compound & symmetry & functional & volume per atom [Å³/atom] & experiment \\
\hline
LaAlO₃ & No. 74 & DFT-PBEsol & 10.8 & LaAlO3 (Pm-3m): volume = 11.11 Å³/atom (diffraction) \\
AlAsO₄ & No. 216 & DFT-PBEsol & 20.5 & AlAsO4 (P3121): volume = 13.63 Å³/atom (293 K, diffraction) \\